Task: estimate the DFT-PBEsol result for a freestanding sheet of In3GaSe4 (strained +1% along both in-plane axes).
Answer: mean NN distance 2.553 Å, vertical height h between the lowest and highest atoms 5.340 Å, minimum first-shell distance around In 2.627 Å and first-shell In bond distance (max.) 2.758 Å

Task: estimate the MACE-MPA-0 (machine-learned potential) result for tetragonal Fe7CoNi6 (#123) (uniaxial [001] strain of -2.4%).
Answer: energy relative to the unstrained structure 3.469 meV/atom and σ_uniaxial (tensile > 0) -3.818 GPa

Q: What does SCAN give for B2 TaRu (#221)?
A: The V/N is 15.5 A^3/atom.
As measured, TaRu (Pm-3m) has a volume of 16.19 Å³/atom (diffraction).

Q: What does DFT-r2SCAN give for a freestanding sheet of TaSe2?
A: The work function φ is 4.76 eV.

Q: What does DFT-PBEsol give for rhombohedral SrCaNCl (#160) (+2.4% isotropic strain within the (0001) plane)?
A: The V/N is 21.2 A^3/atom.

Task: estimate the DFT-PBE result for monoclinic TaVO5 (#11) (-2% isotropic strain within the (100) plane).
Answer: cell length a 4.059 Å, unit-cell parameter b 3.671 Å, unit-cell edge length c 12.24 Å, ρ 5.678 g cm⁻³, mean NN distance 1.780 Å and minimum first-shell distance around V 1.599 Å

Task: estimate the rev-vdW-DF2 result for a sheet of InS.
Answer: E_vac − E_CBM 4.97 eV

Q: What does DFT-PBEsol give for hexagonal HfTa2NbN4 (#187)?
A: The V/N is 10.6 A^3/atom.

Q: What does rVV10 give for GeInGa3Te7 (P3m1)?
A: The enthalpy of formation is -0.15 eV/atom.

Q: What does Stillinger-Weber (force field) give for orthorhombic Zn2SSe (#31)?
A: The V/N is 21.4 A^3/atom.

Q: What does PBE+U give for orthorhombic EuCrPb3 (#57)?
A: The V/N is 29.5 A^3/atom.

Task: estimate the DFT-PBEsol result for tetragonal Sn2HfTiO6 (#107).
Answer: cell length a 5.593 Å, unit-cell edge length c 8.437 Å, ρ 7.043 g cm⁻³, mean NN distance 2.011 Å, minimum first-shell distance around O 1.786 Å and first-shell O bond distance (max.) 2.071 Å